Simulation summary

formula  space group  case  theory  remark  ionisation energy [eV]  measured
(110) tetragonal Fe2HfF8 surface  I-42m, no. 121  7.0 Å thick  GGA-PBEsol  -  5.63  -
(110) cubic Rb2MgCdF6 surface  Fm-3m, no. 225  6.0 Å thick  GGA-PBEsol  -  6.93  -
PbSnSe2  -  two-dimensional structure  r2SCAN+rVV10  doubtful  5.95  -
(100) tetragonal Cs2UO4 surface  I4/mmm, no. 139  4.4 Å thick  r2SCAN+D3(BJ)-ATM  -  3.79  -
MgHgSe2  Pna21  (100) surface, 7.4 Å film  r²SCAN  -  6.08  -
ZnTe  F-43m  (110) surface, 17.1 Å film  HSE06@PBE  -  5.62  ionisation energy = 5.76 eV ((110) face)
MgSiPAs  -  film, in (010) orientation,, thickness ≈ 8 Å, indexed as {110} in the underlying tetragonal cell  r²SCAN  -  5.38  -
CdSbO2Cl  P21/m  (010) surface, 8.0 Å film  HSE06  -  6.59  -
(010) monoclinic Cd2P3I surface  C2/c, no. 15  4.6 Å thick  BEEF-vdW  -  4.57  -
(100) orthorhombic GaAl4P2As3 surface  Imm2, no. 44  4.0 Å thick  GGA-PBEsol  -  5.64  -
(11-20) rhombohedral InGa4P2Sb3 surface  R3m, no. 160  8.4 Å thick  r²SCAN  -  5.02  -
(010) monoclinic InGa2BAs4 surface  Cm, no. 8  9.8 Å thick  LDA  -  5.07  -
GaAlS3  -  two-dimensional structure  r2SCAN+D3(BJ)  -  7.03  -
CdGe2O5  P-1  (100) surface, 9.7 Å film  LDA  -  7.07  -
(101) tetragonal NiAlNO surface  P4/nmm, no. 129  6.3 Å thick  GGA-PBEsol  -  4.50  -
SbBO3  -  phosphorus replacing antimony (P_{Sb}) in a sheet, substitution level 1/6  GGA-PBEsol  doubtful  5.96  -
(001) monoclinic ZnSb2 surface  P2_1/c, no. 14  8.6 Å thick  HSE06  -  4.83  -
(010) monoclinic In2GaAlS6 surface  C2/c, no. 15  7.8 Å thick  r2SCAN+rVV10  -  6.26  -
(11-20) rhombohedral Ca4MgTe5 surface  R-3m, no. 166  6.6 Å thick  HSEsol  -  4.46  -
Zr3S2Se4  -  neutral antisite sulfur on the selenium sublattice (S_{Se}) (site 2 of 2) in a sheet, 27-site supercell  GGA-PBEsol  -  5.74  -
In2HfO5  Cmcm  (001) surface, 5.4 Å film  HSE06  -  6.29  -
(001) orthorhombic Tl2Pd3Se4 surface  Fmmm, no. 69  12.0 Å thick  HSE06  -  4.97  -
MnOF2  P21/c  (010) surface, 4.9 Å film  GGA-PBEsol  -  5.98  -
(110) tetragonal Sr3PbTe4 surface  P4/mmm, no. 123  13.1 Å thick  GGA-PBEsol  -  4.63  -
rhombohedral VTe2H  R3m, no. 160  two-dimensional structure, 1 monolayer  r2SCAN+D3(BJ)  -  5.11  -
(010) orthorhombic Ag2SiSeTe2 surface  Cmc2_1, no. 36  7.4 Å thick  GGA-PBEsol  -  5.12  -
(010) monoclinic PbCd3S4 surface  Cm, no. 8  10.5 Å thick  HISS+SOC  -  5.99  -
Bi3InSb2Te9  -  two-dimensional structure  SCAN+rVV10  doubtful  5.28  -
(100) tetragonal GaAs surface  P4_2/mnm, no. 136  6.9 Å thick  SCAN+rVV10  -  5.26  GaAs (F-43m): ionisation energy = 5.4 eV (single crystal, (100) face, 298 K, photoemission yield spectroscopy)
In4NP3  -  film, in (11-20) orientation,, ~10 Å thick, outermost P replaced by Sb  r²SCAN  -  5.05  -
(100) orthorhombic KSr2RuO5 surface  Immm, no. 71  7.7 Å thick  HISS  not the ground state; doubtful: this k-mesh is coarse for a metal  4.84  -
monoclinic Sn2GeS2Se4  C2/m, no. 12  two-dimensional structure, thickness of 2 layers  SCAN+rVV10  -  6.20  -